DFT results

r2SCAN run on Y4Ni3Sn (Pmm2) (remark: metallic, and in good metals electrons carry most of the heat) finished: Pugh's ductility index (B/G) = 3.81, longitudinal sound velocity = 4.04 km s⁻¹, speed of sound (transverse waves) = 1.78 km s⁻¹, average sound velocity = 2.01 km s⁻¹, T_Debye = 213 K, minimum lattice thermal conductivity κ_min = 0.54 W m-1 K-1
r2SCAN+U run on layered CoLiO2 (R-3m) finished: Pugh's ductility index (B/G) = 1.56, longitudinal sound velocity = 7.72 km s⁻¹, speed of sound (transverse waves) = 4.54 km s⁻¹, average sound velocity = 5.03 km s⁻¹, T_Debye = 750 K, minimum lattice thermal conductivity κ_min = 2.3 W m-1 K-1; vs expt.: longitudinal speed of sound = 6.96 km/s (roughly, at 95% of full density, by pulse-echo ultrasound, on a textured polycrystal), transverse speed of sound = 4.088 km/s (polycrystal, 95% dense, ultrasonic pulse-echo)
r2SCAN run on Ru2CoMgC (P4/mmm) (remark: metallic, and in good metals electrons carry most of the heat) finished: Pugh's ductility index (B/G) = 1.88, longitudinal sound velocity = 6.66 km s⁻¹, speed of sound (transverse waves) = 3.72 km s⁻¹, average sound velocity = 4.14 km s⁻¹, T_Debye = 532 K, minimum lattice thermal conductivity κ_min = 1.5 W m-1 K-1
r2SCAN run on Ni6FeSb (P4/mmm) (remark: metallic, and in good metals electrons carry most of the heat) finished: Pugh's ductility index (B/G) = 2.23, longitudinal sound velocity = 5.74 km s⁻¹, speed of sound (transverse waves) = 3.04 km s⁻¹, average sound velocity = 3.40 km s⁻¹, T_Debye = 445 K, minimum lattice thermal conductivity κ_min = 1.3 W m-1 K-1
r2SCAN+rVV10 run on PdK2Te2 (Immm) finished: Pugh's ductility index (B/G) = 2.36, longitudinal sound velocity = 3.04 km s⁻¹, speed of sound (transverse waves) = 1.58 km s⁻¹, average sound velocity = 1.77 km s⁻¹, T_Debye = 166 K, minimum lattice thermal conductivity κ_min = 0.34 W m-1 K-1
r2SCAN run on Au2LaGe2 (P4/nmm) (remark: metallic, and in good metals electrons carry most of the heat) finished: Pugh's ductility index (B/G) = 3.43, longitudinal sound velocity = 3.65 km s⁻¹, speed of sound (transverse waves) = 1.67 km s⁻¹, average sound velocity = 1.88 km s⁻¹, T_Debye = 203 K, minimum lattice thermal conductivity κ_min = 0.51 W m-1 K-1
r2SCAN run on NdCuO2 (R-3m) finished: Pugh's ductility index (B/G) = 4.08, longitudinal sound velocity = 5.18 km s⁻¹, speed of sound (transverse waves) = 2.23 km s⁻¹, average sound velocity = 2.52 km s⁻¹, T_Debye = 290 K, minimum lattice thermal conductivity κ_min = 0.80 W m-1 K-1
r2SCAN+rVV10 run on HgAg2GeTe3S (Cm) finished: Pugh's ductility index (B/G) = 3.28, longitudinal sound velocity = 2.90 km s⁻¹, speed of sound (transverse waves) = 1.35 km s⁻¹, average sound velocity = 1.52 km s⁻¹, T_Debye = 147 K, minimum lattice thermal conductivity κ_min = 0.33 W m-1 K-1
r2SCAN+rVV10 run on InYSe2 (R3m) finished: Pugh's ductility index (B/G) = 2.00, longitudinal sound velocity = 3.60 km s⁻¹, speed of sound (transverse waves) = 1.97 km s⁻¹, average sound velocity = 2.20 km s⁻¹, T_Debye = 215 K, minimum lattice thermal conductivity κ_min = 0.45 W m-1 K-1
r2SCAN run on PtCuAl2 (Fm-3m) (remark: metallic, and in good metals electrons carry most of the heat) finished: Pugh's ductility index (B/G) = 3.84, longitudinal sound velocity = 4.96 km s⁻¹, speed of sound (transverse waves) = 2.18 km s⁻¹, average sound velocity = 2.46 km s⁻¹, T_Debye = 306 K, minimum lattice thermal conductivity κ_min = 0.91 W m-1 K-1
r2SCAN run on Ti4GeC2 (Cmcm) (remark: metallic, and in good metals electrons carry most of the heat) finished: Pugh's ductility index (B/G) = 1.58, longitudinal sound velocity = 8.05 km s⁻¹, speed of sound (transverse waves) = 4.72 km s⁻¹, average sound velocity = 5.23 km s⁻¹, T_Debye = 664 K, minimum lattice thermal conductivity κ_min = 1.8 W m-1 K-1
r2SCAN run on Cu2O3 (R-3c) finished: Pugh's ductility index (B/G) = 2.22, longitudinal sound velocity = 7.34 km s⁻¹, speed of sound (transverse waves) = 3.89 km s⁻¹, average sound velocity = 4.35 km s⁻¹, T_Debye = 614 K, minimum lattice thermal conductivity κ_min = 1.9 W m-1 K-1
r2SCAN run on Zn9Y3Si2 (Immm) (remark: metallic, and in good metals electrons carry most of the heat) finished: Pugh's ductility index (B/G) = 1.50, longitudinal sound velocity = 5.15 km s⁻¹, speed of sound (transverse waves) = 3.06 km s⁻¹, average sound velocity = 3.39 km s⁻¹, T_Debye = 390 K, minimum lattice thermal conductivity κ_min = 0.94 W m-1 K-1
r2SCAN run on InCu5Sc12 (Immm) (remark: metallic, and in good metals electrons carry most of the heat) finished: Pugh's ductility index (B/G) = 2.01, longitudinal sound velocity = 5.34 km s⁻¹, speed of sound (transverse waves) = 2.92 km s⁻¹, average sound velocity = 3.26 km s⁻¹, T_Debye = 354 K, minimum lattice thermal conductivity κ_min = 0.83 W m-1 K-1
r2SCAN+rVV10 run on tetragonal AgTmTe2 finished: Pugh's ductility index (B/G) = 2.03, longitudinal sound velocity = 3.28 km s⁻¹, speed of sound (transverse waves) = 1.79 km s⁻¹, average sound velocity = 1.99 km s⁻¹, T_Debye = 195 K, minimum lattice thermal conductivity κ_min = 0.41 W m-1 K-1; vs expt.: longitudinal speed of sound = 2.81 km/s (polycrystal), transverse speed of sound = 1.625 km/s (polycrystal)
r2SCAN run on In4Y3La4 (Immm) (remark: metallic, and in good metals electrons carry most of the heat) finished: Pugh's ductility index (B/G) = 1.97, longitudinal sound velocity = 3.62 km s⁻¹, speed of sound (transverse waves) = 1.99 km s⁻¹, average sound velocity = 2.22 km s⁻¹, T_Debye = 210 K, minimum lattice thermal conductivity κ_min = 0.43 W m-1 K-1